Calculated properties

Task: estimate the r2SCAN+rVV10 result for YHSeS (Pm).
Answer: mean atomic volume 22.8 Å3/atom

Q: What does HSE give for NiLi (Pm-3m)?
A: The mean atomic volume is 10.9 Å3/atom.

Task: estimate the r2SCAN+D3(BJ)+SOC result for HgCd3O4 (Pmmm) (-1.5% uniaxial strain along [010]).
Answer: mean atomic volume 13.2 Å3/atom

Q: What does r2SCAN+SOC give for Pb3SnS4 (P4/mmm)?
A: The mean atomic volume is 26.0 Å3/atom.

Task: estimate the r²SCAN result for HfTiTaN3 (I4mm).
Answer: mean atomic volume 10.7 Å3/atom

Task: estimate the GGA-PBEsol result for Hf2C (P4_2/mnm).
Answer: mean atomic volume 16.0 Å3/atom

Task: estimate the PET-OMat-S (machine-learned potential) result for CdPbP2 (I-42d).
Answer: mean atomic volume 27.9 Å3/atom

Q: What does PET-MAD-S 1.6+D3(BJ) (machine-learned potential) give for InS (Pnnm) (ε_biax = -0.8% in the (001) plane)?
A: The mean atomic volume is 23.6 Å3/atom.
In the lab, unstrained InS (Pnnm) shows a volume of 23.29 Å³/atom (diffraction).

Q: What does N12 give for TiVSi (P4/nmm) (under uniaxial strain of -1% in the [100] direction)?
A: The mean atomic volume is 14.1 Å3/atom.

Q: What does PET-OMAD-S (machine-learned potential) give for Ta2CuCS2 (P3m1)?
A: The mean atomic volume is 14.3 Å3/atom.

Q: What does r²SCAN give for MgAs2O6 (P-31m) (under uniaxial strain of -0.8% in the [11-20] direction)?
A: The mean atomic volume is 9.9 Å3/atom.

Task: estimate the r²SCAN result for RuP4 (C222_1).
Answer: mean atomic volume 15.5 Å3/atom
Measurements on RuP4 (P-1) find a volume of 15.44 Å³/atom (diffraction).

Task: estimate the GGA-PBEsol result for Sn3GeSi (R3m).
Answer: mean atomic volume 29.1 Å3/atom

Task: estimate the BEEF-vdW result for SiO2 (C2).
Answer: mean atomic volume 17.3 Å3/atom
In experiments on SiO2 (P3121), the volume is 12.56 Å³/atom (diffraction).

Task: estimate the rigid-ion Morse (force field) result for Sr6SiO8 (Fm-3m).
Answer: mean atomic volume 16.7 Å3/atom

Task: estimate the PET-MAD-S 1.6 (machine-learned potential) result for YSF (Pnma).
Answer: mean atomic volume 20.5 Å3/atom
In the lab, YSF (P63/mmc) shows a volume of 19.75 Å³/atom (diffraction).

Q: What does GAM give for MoPtNi2 (Pmm2)?
A: The mean atomic volume is 13.3 Å3/atom.

Q: What does GGA-PBEsol give for NaSr2InI2Br4 (P1) (at 1 GPa)?
A: The mean atomic volume is 36.0 Å3/atom.

Q: What does TPSS give for Zr2MoAu (P4/mmm)?
A: The mean atomic volume is 19.1 Å3/atom.

Q: What does MS0 give for HfZrN2O (I4mm) (at 6 GPa)?
A: The mean atomic volume is 16.8 Å3/atom.

Q: What does r²SCAN give for NaTlI2 (R3m)?
A: The mean atomic volume is 39.4 Å3/atom.

Task: estimate the r²SCAN result for Ta2Co (I4/mcm).
Answer: mean atomic volume 15.3 Å3/atom
In experiments on it, the volume is 15.49 Å³/atom (diffraction).

Task: estimate the r²SCAN result for Ca2Bi3 (C2/m).
Answer: mean atomic volume 32.4 Å3/atom

Q: What does DFT-LDA give for Ca2In2S5 (P-3m1) (+1.6% biaxial strain in the (0001) plane)?
A: The mean atomic volume is 24.1 Å3/atom.

Task: estimate the r²SCAN result for Li3CuAg2At6 (P31m).
Answer: mean atomic volume 36.0 Å3/atom

Task: estimate the r²SCAN result for CaSeO4 (Pmn2_1).
Answer: mean atomic volume 14.2 Å3/atom

Task: estimate the r²SCAN result for Cd2ZnSe3 (I-4m2) (at 1.5 GPa).
Answer: mean atomic volume 26.1 Å3/atom

Q: What does r²SCAN give for InGaAl2Sb4 (Cm)?
A: The mean atomic volume is 30.7 Å3/atom.

Q: What does PET-OMAD-S (machine-learned potential) give for MgCdSe2 (Pmn21)?
A: The mean atomic volume is 25.0 Å3/atom.

Q: What does CHGNet 0.3.0 (machine-learned potential) give for BaSrHf2O6 (R3) (at 5 GPa)?
A: The mean atomic volume is 15.0 Å3/atom.

Q: What does HSEsol give for Fe2RuIn3 (P4/mmm) (remark: doubtful: the cell isn't fully relaxed)?
A: The mean atomic volume is 16.6 Å3/atom.

Q: What does PET-OMAD-S (machine-learned potential) give for SrYAgSe3 (Cmcm)?
A: The mean atomic volume is 24.6 Å3/atom.